Calculated properties

Formula & Space group & System & Theory & Result & lab value \\
\hline
TaNb3C4 & P-6m2 & +1.6% biaxial strain in the (0001) plane & PBE & relative change in the (0001) interplanar spacing -0.510 % & - \\
defect chalcopyrite cadmium selenogallate & - & - & LDA & electron band mass 0.12 m₀ & electron mass = 0.14 m_e (single crystal, 13 K, analysis of measured exciton spectra) \\
ordered Mg$_{0.5}$Zn$_{0.5}$O & P4/mmm & uniaxial strain ∥ [110]: -3% & PET-OMat-S (machine-learned potential) & mean atomic volume 9.9 Å³ per atom & - \\
NaSbTe$_2$ & R$\bar{3}$m & - & LDA & mean atomic volume 29.8 Å³ per atom & - \\
CaHgPbSe$_3$ & P$\bar{6}$ & - & PBE & unit-cell edge length a 7.494 Å; unit-cell parameter c 4.519 Å; crystal density 5.174 g/cm³; mean nearest-neighbour (NN) spacing 2.893 Å & - \\
In$_2$GaP$_2$Bi & P3m1 & - & r2SCAN & mean atomic volume 27.6 Å³ per atom & - \\
Fe$_2$Co$_3$Ni$_3$ & P4mm & - & EAM (force field) & incompressibility 160 GPa & - \\
ReWS$_4$ & Pm & uniaxial strain ∥ [100]: +3% & PBE & density of states N(E) averaged over approximately E$_F$ ± 0.2 eV 0.443 states/eV per atom & - \\
elemental sodium (Na) & Im$\bar{3}$m & - & PBE+D3(BJ) & mean atomic volume 34.1 Å³ per atom & volume = 39.49 Å³/atom (293 K, diffraction) \\
ordered Hf$_{0.25}$Zr$_{0.75}$O$_2$ & I$\bar{4}$2m & (001) biaxial strain, ε = -3.6% & PBE & relative change in the (001) interplanar spacing 2.002 % & - \\
Sn3Zr2TiO9 & Amm2 & - & PBE & hole conductivity effective mass (directional harmonic mean) 0.525 m₀ & - \\
SeSnO$_4$ & Cmmm & - & PBEsol & hole conductivity effective mass (directional harmonic mean) 0.604 m₀ & - \\